Calculated properties

According to MACE-MPA-0 (machine-learned potential), RuSrO3 in I4/mcm, tetragonal (-1% uniaxial strain parallel to [001]) has a cell volume per atom of 12.5 Å^3/atom. Experiment gives unstrained RuSrO3 (Pnma) a volume of 12.08 Å³/atom (diffraction).
At the r²SCAN level, TiAlB4 in P6/mmm (1 + 1 superlattice) shows a formation energy from the elements of -0.52 eV/atom.
At the sX-LDA level, ordered Sc0.5In0.5N in P-4m2, tetragonal (-1.5% uniaxial strain parallel to [001]) shows a calculated energy band gap of 1.92 eV.
At the PET-OMat-S (machine-learned potential) level, NiCuHf in I4mm, tetragonal shows a GH of 57.20 GPa, a Hill Young's modulus EH of 151.8 GPa, a c11 of 186.1 GPa, a c12 of 136.1 GPa, a c13 of 103.9 GPa and a c33 of 261.5 GPa.
According to r²SCAN, TaW2Si6 in Fmmm, orthorhombic has an electron-phonon resistivity at 300 K of 17.0 μΩ·cm.
At the rigid-ion Morse (force field) level, ordered Ba0.5Sr0.5Si4O9 in P312, trigonal shows a cell volume per atom of 12.8 Å^3/atom.
At the PBEsol level, MgHg3ZnTe5 in R3m shows a lowest zone-centre optic mode frequency (negative when imaginary) of 16.92 cm^-1.
At the HSE06 level, fluorite-type Al2Pt in Fm-3m, cubic shows a lowest zone-centre optic mode frequency (negative when imaginary) of 235.6 cm^-1.
At the PBEsol level, Zn3PbSe2Te2 in Cm, monoclinic (remark: doubtful) shows a mean electronic dielectric constant ε∞ of 9.516 and an isotropically averaged refractive index n(λ → ∞) of 3.085.
At the LDA level, MoW2TaP4 in P3m1, trigonal shows a cell volume per atom of 14.3 Å^3/atom.
At the DD-r2SCANH level, TiSi3C4 in Pmm2, orthorhombic ((001) plane strained biaxially by +1%, remaining dimensions unchanged) shows a calculated energy band gap of 2.30 eV.
At the r²SCAN level, Co2Ge in Fm-3m, cubic shows a calculated energy band gap of 0.00 eV. When Co2Ge (hexagonal, P63/mmc) is measured, the band gap is 0 eV (metallic, no gap).
According to vdW-DF-cx, ZnCaGe in P4/nmm, tetragonal (remark: without LO-TO splitting) has a highest-frequency Γ mode without LO–TO splitting of 209 cm^-1.
According to optB88-vdW, AlAsSnSe in P3m1, trigonal has a cell volume per atom of 28.1 Å^3/atom.
According to HSE06+BSE, Zn2MgSSe2 in I-4m2, tetragonal has a refractive index at 589 nm including excitonic effects of 2.646.
According to rVV10, ordered InSiTe0.5S2.5 in Cm, monoclinic has a hole effective mass (harmonic mean over directions) of 0.766 m_e, a GH of 16.46 GPa, a Hill Young's modulus EH of 42.31 GPa, a highest zone-center phonon frequency of the computed cell of 535.5 cm^-1, a mixing energy relative to InSiTe3 and InSiS3 in the P-31m structure of 11.67 meV atom⁻¹ and a Poisson's ratio (Voigt–Reuss–Hill average) of 0.286.
At the r²SCAN level, 33R-SiC (under biaxial strain of -0.5% in the (11-20) plane) shows an elastic strain energy of 0.935 meV atom⁻¹ and a direction-averaged in-plane stress σip (positive for tension) of -2.921 GPa.
According to PBEsol, MnSiAl in P42/mmc (remark: without LO-TO splitting) has a highest-frequency Γ mode without LO–TO splitting of 459 cm^-1.
According to PBEsol, GaAl2N3 in Immm (-1.5% biaxial strain in the (010) plane) has a cell volume per atom of 8.5 Å^3/atom.
At the HSE06 level, Ba2YO3F in P4/nmm shows a lowest zone-centre optic mode frequency (negative when imaginary) of -28.27 cm^-1.
According to HSE06, Hf2CO in P4/mmm, tetragonal has a cell volume per atom of 12.0 Å^3/atom.
At the LDA level, PdTi2N in P6_3/mmc, hexagonal (remark: doubtful: it includes the strain energy of another functional's geometry) shows a formation energy from the elements of -1.36 eV/atom.
At the TPSS level, NiYSiN in P4/nmm, tetragonal (at the lattice parameters of LaNiSiN) shows a N(E) within ~0.2 eV of EF of 0.439 states/eV per atom.
At the r²SCAN level, Sn3YSb4 in Pm-3m, cubic shows a formation energy from the elements of -0.25 eV/atom.
According to PBEsol, HfNbRuZn in I4/mmm (+1.12% shear strain between [001] and [110]) has a N(E) within ~0.2 eV of EF of 0.737 states/eV per atom, an elastic strain energy of 0.387 meV atom⁻¹ and a tangential stress of 0.687 GPa.
At the AM05 level, ordered KSe0.25S0.75 in P3m1, trigonal shows a calculated energy band gap of 1.41 eV.
According to PBEsol, ordered FrBa0.5Sr0.5F3 in Fm-3m, cubic (under biaxial strain of +1% in the (111) plane) has a cell volume per atom of 23.6 Å^3/atom.
According to HSE06, ZnLiPS4 in I-4, tetragonal has a calculated energy band gap of 3.90 eV. Experimentally, it has a band gap of 3.38 eV (powder, optical gap).
According to PBEsol, NiTiSi4 in P4/mmm, tetragonal has a basal-plane resistivity scaling figure of merit (ρ0λ) of 17.76 10⁻¹⁶ Ω m², a (ρλ)_c of 13.22 10⁻¹⁶ Ω m², a Poisson's ratio (Voigt–Reuss–Hill average) of 0.229, an aggregate compressional wave velocity VP of 8.176 km/s, a transverse acoustic velocity vT in polycrystalline form of 4.847 km/s and a Debye temperature from elastic constants of 656.4 K.
According to LDA, chalcopyrite AlAgSe2 has a cell volume per atom of 23.8 Å^3/atom. Measurements on it find a volume of 23.83 Å³/atom (diffraction).
According to r²SCAN, ordered ScHf0.5Zr0.5Ti2Sb2 in Amm2, orthorhombic has a cell volume per atom of 20.6 Å^3/atom.
At the PET-OMat-S (machine-learned potential) level, RhKF6 in R-3, rhombohedral (at p = 15 GPa) shows a lowest zone-centre optic mode frequency (negative when imaginary) of 171.4 cm^-1.